Simulation summary

ordered Mg0.5Cd0.5Se in P-4m2, #115, point defect Sb(Se) by the study of a defect (r²SCAN+rVV10, along one configuration coordinate) -> FWHM of the defect emission band at 300 K 0.34 eV, total Huang-Rhys (HR) factor of the defect centre 15.1
CaCrTeO6 in P312 by r²SCAN+rVV10 -> highest magnetic moment on any atom 1.62 Bohr magnetons, saturation magnetisation μ_0M_s 0.00 T
Sr3Ni2Ga9 in Immm, #71 by r²SCAN+rVV10 -> atomic volume 19.5 Å³ per atom
BiSb3Te6 in R-3m, #166, point defect Cu(i) by the study of a defect (r²SCAN+rVV10, against HSE06's band edges) -> formation energy of the defect with the Fermi level at mid-gap, under growth conditions that favour it 0.64 eV, ΔEf of the interstitial (EF at mid-gap, μ of the pure element) 0.64 eV
ordered Cd0.25Zn0.75Se in P-43m, #215 by a fit to the RPA's screening (on r²SCAN's bands) -> screening wave vector 1.21 Å⁻¹
calcium dihydroxide (0001) in P-3m1, #164 by r²SCAN+rVV10 -> specific surface energy 0.25 J/m2; vs experimental value: Ca(OH)2 (P-3m1): mean surface energy = 1.18 J/m² (296 K, total surface energy, heat of solution)
calcite-type gallium orthoborate by HSE06 with spin-orbit coupling where it matters, over all directions -> electron effective mass 0.59 mₑ
orthorhombic InS in Pnnm by r²SCAN+rVV10 -> net magnetic moment μ 0.00 μ_B/atom
AgInCr4S8 thiospinel by r²SCAN -> crystallographic density Dx 4.24 g/cm3, decomposition energy ΔEd (compound minus competing phases) -41 meV atom⁻¹, E_coh 4.01 eV/atom
Y36W5SbO72 in P-1, #2 by HSE -> calculated bandgap energy 0.00 eV
chalcopyrite MgSnAs2 in I-42d, (211) surface by r²SCAN+rVV10 -> specific surface energy 0.84 J/m2
orthorhombic strontium tin oxide (101) in Pnma, #62 by r²SCAN+rVV10 -> specific surface energy 1.53 J/m2
Nd2Ni2In in P4/mbm, (110) surface, no spin by r²SCAN -> specific surface energy 1.18 J/m2
magnesium ditantalate in Pbcn, #60 by HSE -> calculated bandgap energy 5.76 eV; vs experimental value: MgTa2O6 (P42/mnm): band gap = 4.28 eV (absorption edge in optical transmission)
Pt3Sb4Te2 in P31m, #157 by r²SCAN+rVV10 -> E_form -0.38 eV/atom
La3Pd3Al in Cmcm, #63 by r²SCAN -> K0 74 GPa
Mg3SeS2 in Cc, #9 by r²SCAN+rVV10 -> shear modulus G 19 GPa, elastic modulus (E) 52 GPa
CsIn2Br3 in Cmcm, #63 by HSE -> calculated Eg^dir 2.56 eV
Hf2VAl3 in R-3m, #166 by r²SCAN -> elongation of the Wulff shape 1.08, Wulff shape flatness 1, weighted surface energy γ̄ (Wulff shape) 2.08 J/m2, formation energy of a 5-nanometer particle -0.209 eV/atom, particle sphericity from the Wulff construction 0.97
digallium pentatelluride in I4/m, #87 by DD-r²SCANH with spin-orbit coupling -> Eg^dir − Eg (DD-r2SCANH) 0.03 eV
Sc15In16HfS48 in P1, #1 by HSE06+D3 -> atomic volume 22.3 Å³ per atom
Rb2MoS4 in Pnma by r²SCAN -> E_form -1.15 eV/atom
Pt5PbSi (001) in P4/mmm, #123 by RPBE -> DFT-RPBE adsorption energy E_ads of H -0.42 eV, *OH adsorption energy ΔE from RPBE 0.61 eV, energy of adsorption of H minus that of OH using the Hammer–Hansen–Nørskov revised PBE (RPBE) functional -1.03 eV
1H-CaAlSi (10-11) by r²SCAN -> adsorption energy of the undissociated H2 molecule with the r²SCAN meta-GGA -0.10 eV
Ca2Pd6Sb (01-12) in R-3m, #166 by r²SCAN -> specific surface energy 1.14 J/m2
hafnium triselenide in P21/m, #11 by an optimally tuned hybrid (PBE-based, with a spin-orbit correction) -> calculated band gap indirectness (E_dir − Eg) from the optimally tuned hybrid 0.40 eV
CaCd11Zn4Se16 in I-42m, #121 by r²SCAN+rVV10 -> K0 55 GPa
Zr2AlC MAX phase in P63/mmc by r²SCAN -> K0 132 GPa
Ta3Au2N in P4132, #213 by r²SCAN -> E_form -0.54 eV/atom
MgZrAl2 (212) in P4/mmm, #123 by r²SCAN -> work function Φ 3.93 eV
La4Ru in Pnma, #62 by r²SCAN+rVV10 -> atomic volume 31.6 Å³ per atom
Ba4Ti3O10 in Fmm2, #42 by derived from HSE06, and from the study of doping limits (r²SCAN, against HSE06's band edges) -> energy difference between the n-type and p-type doping limits 3.45 eV